corundum-type Co₂O₃ by HSE06 hybrid DFT -> calculated least direct gap 3.74 eV
MgGe4Se5 (space group R-3m) by HSE06 hybrid DFT -> calculated least direct gap 0.55 eV, calculated band gap with spin-orbit coupling 0.52 eV
BaSr₂Fe₂N₄ (space group Immm) by HSE06 hybrid DFT -> calculated least direct gap 1.54 eV
Yb₂ScTaO₆ (space group P2₁/c) by r2SCANh -> calculated least direct gap 1.07 eV, density 9.09 g/cm³, energy above competing phases 5 meV/atom
Ba₂ScCl₇ (space group P4₂/m) by HSE06 hybrid DFT -> calculated least direct gap 5.47 eV
Ba₆Ti₄O₁₃(O₂) (space group Pm) by HSE06 hybrid DFT -> calculated least direct gap 2.80 eV
Sc₂WO₆ (space group C2/c) by HSE06 hybrid DFT -> calculated least direct gap 3.97 eV, calculated band gap with spin-orbit coupling 3.95 eV
CaTaO₂N (space group P2₁2₁2₁) by HSE06+D3 -> calculated least direct gap 2.80 eV, calculated band gap with spin-orbit coupling 2.74 eV, density 7.44 g/cm³, energy above competing phases 15 meV/atom; vs lab value: CaTaO2N (perovskite, Pnma): band gap = 2.4 eV
CsKWS₄ (space group Pnma) by HSE06+D3 -> calculated least direct gap 2.69 eV, calculated band gap with spin-orbit coupling 2.69 eV, density 3.98 g/cm³, energy above competing phases -1 meV/atom
orthorhombic perovskite SrHfO₃ (space group Pnma) by HSE06 hybrid DFT -> calculated least direct gap 5.85 eV, calculated band gap with spin-orbit coupling 5.75 eV; vs lab value: SrHfO3 (Pnma): band gap = 6.1 eV (film, spectroscopic ellipsometry)
Cs₆ZnAs₂Te (space group R-3m) by HSE06 hybrid DFT -> calculated least direct gap 1.93 eV, calculated band gap with spin-orbit coupling 1.57 eV
hexagonal Dy(OH)₃ (space group P6₃/m) by HSE06 hybrid DFT (remark: 4f levels left out) -> calculated least direct gap 5.54 eV